Calculated properties

Q: What does PBEsol give for CaCu5 (space group P6/mmm, no. 191)?
A: The DOS within ~0.4 eV of EF is 0.390 states/eV per atom.

Q: What does PBE give for a (110) slab of Ti2N2O (space group Cmc2_1, no. 36) (20.5 Å thick layer) (remark: doubtful: it includes the strain energy of another functional's geometry)?
A: The E_surf is 1.13 J/m^2.

Task: estimate the EAM (force field) result for a (11-20) slab of AuAg (space group R-3m, no. 166) (5.8 Å thick layer).
Answer: E_surf 1.12 J/m^2

Task: estimate the SevenNet-l3i5 (machine-learned potential) result for a (11-20) slab of ordered Mg0.5Zn0.5O (space group P3m1, no. 156) (9.8 Å thick layer).
Answer: E_surf 1.10 J/m^2

Q: What does PBE give for Nb6PtAu (space group Pm-3)?
A: The isotropic aggregate VS is 2.676 km/s and the Debye temperature from elastic constants is 342.7 K.

Q: What does SCAN give for a (110) slab of chalcopyrite ZnSnAs2 (4.1 Å thick layer)?
A: The ionisation energy is 5.29 eV.

Task: estimate the r²SCAN result for Ga6AsP2Sb3 (space group P31m, no. 157).
Answer: DOS within ~0.4 eV of EF 0.036 states/eV per atom and excess enthalpy over a mechanical mixture of P3m1 Ga2AsSb and P3m1 Ga2PSb -1.324 meV/atom

Task: estimate the PBEsol result for diamond cubic Si (space group Fd-3m).
Answer: a 5.432 Å, calculated density 2.327 g cm⁻³, nearest-neighbor distance averaged over all atoms 2.352 Å and shortest distance between non-H atoms 2.352 Å
In experiments on it, a = 5.431 Å (diamond cubic, 300 K) and the density is 2.33 g/cm³ (cubic, 298 K).

Q: What does MACE-MPA-0+D3(BJ) (machine-learned potential) give for a (100) slab of ordered GaP0.6As0.4 (space group I-4m2, no. 119) (7.9 Å thick layer)?
A: The E_surf is 0.91 J/m^2.

Q: What does rSCAN give for SnPtSSe3 (space group P3m1)?
A: The DOS within ~0.4 eV of EF is 0.138 states/eV per atom.

Task: estimate the PBE result for neutral Ta_Cu in Ba2LaCu2TaO8 (space group P4/mmm, no. 123) (28-site supercell).
Answer: DOS within ~0.4 eV of EF 0.112 states/eV per atom

Q: What does r2SCAN+rVV10 give for a 2D form of GeSb2Se2Te2 (space group R3m, no. 160) (number of layers: 2) (remark: doubtful)?
A: The E_vac − E_CBM is 5.06 eV.

Task: estimate the HSE06@PBE result for a (110) slab of SnS2 (space group I-42d, no. 122) (13.6 Å thick layer).
Answer: ionisation energy 7.27 eV
As measured, SnS2 (P-3m1) has an ionisation energy of 6.44 eV (single crystal, 300 K, slight surface contamination, possible band bending, XPS).

Q: What does r2SCAN+rVV10 give for a (001) slab of W2MoSi6 (space group C222, no. 21) (6.6 Å thick layer) (remark: doubtful: it includes the strain energy of another functional's geometry)?
A: The E_surf is 2.44 J/m^2.

Task: estimate the HSE06 result for Na_Ca in CaO (space group I4/mmm, no. 139) (doped at 1 in 16, biaxially strained by +3% in the (001) plane) (remark: doubtful).
Answer: M_tot per cell 0.500 μ_B and highest spin magnetic moment among all atomic sites 0.133 μ_B

Task: estimate the WC result for a (0001) film of Lu2O3 (about 12 Å thick, with Se for the outermost O).
Answer: E_vac − E_CBM 4.99 eV

Q: What does revPBE give for a (100) slab of Co2ZrSi2 (space group I4/mmm, no. 139) (5.6 Å thick layer)?
A: The WF is 4.37 eV.

Task: estimate the PBE result for a (100) slab of ordered Zr0.5Ti0.5O2 (space group I-4m2, no. 119) (5.8 Å thick layer) (remark: doubtful: it includes the strain energy of another functional's geometry).
Answer: E_surf 0.74 J/m^2

Task: estimate the PBEsol result for ordered In0.125Ga0.5Al0.375Sb0.75As0.25 (space group Pm, no. 6).
Answer: excess enthalpy over a mechanical mixture of Pm InGa4Al3As8 and Pm InGa4Al3Sb8 15.38 meV/atom

Task: estimate the r²SCAN result for a (001) slab of PtSn4 (space group Ccce, no. 68) (6.4 Å thick layer).
Answer: WF 4.25 eV
Experiment gives PtSn4 (orthorhombic PtSn4, Ccce) a work function of 4.7 eV (film, (010) face, photoemission secondary electron cut-off).

Task: estimate the PBE+D3(BJ) result for neutral v_Te (next to 3 Bi and 3 Sb) in BiSbTe3 (space group R3m, no. 160) (35-site supercell).
Answer: average outward movement of the atoms coordinating the defect site -0.145 Å and greatest distance moved by any host atom 0.231 Å

Q: What does PBE give for ordered In0.75Ga0.25Te (space group I422, no. 97)?
A: The ΔEf is -0.25 eV/atom.

Task: estimate the MS2 result for a (11-20) slab of ordered CdSe0.5Te0.5 (space group R3m, no. 160) (11.1 Å thick layer).
Answer: E_vac − E_CBM 4.08 eV

Q: What does PBEsol give for Ni_Rh in O3-NaRhO2 (doped at 1 in 7, biaxially strained by +0.75% in the (0001) plane)?
A: The M_tot per cell is 2.992 μ_B and the highest spin magnetic moment among all atomic sites is 1.517 μ_B.

Task: estimate the PET-OMAD-S (machine-learned potential) result for Bi_Se in Cu4OSe (space group P-43m, no. 215) (substituted fraction x = 1/4).
Answer: substitution energy 1.31 eV

Task: estimate the r²SCAN result for YNbO4 (space group P2/c, no. 13).
Answer: V/N 12.2 Å3/atom
In experiments on YNbO4 (C2/c), the volume is 12.36 Å³/atom (diffraction).

Q: What does PBE give for a (100) slab of t-HfO2 (8.9 Å thick layer)?
A: The ionisation energy is 4.99 eV.

Q: What does PBEsol give for Au_Pt in α-Pt2Si (substituted fraction x = 1/16)?
A: The a is 3.910 Å, the unit-cell parameter c is 6.040 Å, the average distance from the impurity site to the 10 nearest atoms is 2.720 Å and the change in average atomic volume is 0.948 %.

Task: estimate the MACE-MPA-0 (machine-learned potential) result for La2Y2ScAl3O12 (space group P-4, no. 81).
Answer: ΔEf -3.46 eV/atom

Task: estimate the PBEsol+SOC result for Al4Sb3N (space group P-43m, no. 215).
Answer: DOS within ~0.4 eV of EF 0.346 states/eV per atom

Task: estimate the revPBE result for ordered Al0.75Ga0.25Sb0.25As0.75 (space group R3m, no. 160).
Answer: electron band mass 0.07 m0

Q: What does PBE+U give for N_O (site 1 of 2) in LiMnNbO4 (space group P4_322, no. 95) (substituted fraction x = 1/16)?
A: The theoretical highest occupied to lowest unoccupied eigenvalue gap is 0.414 eV.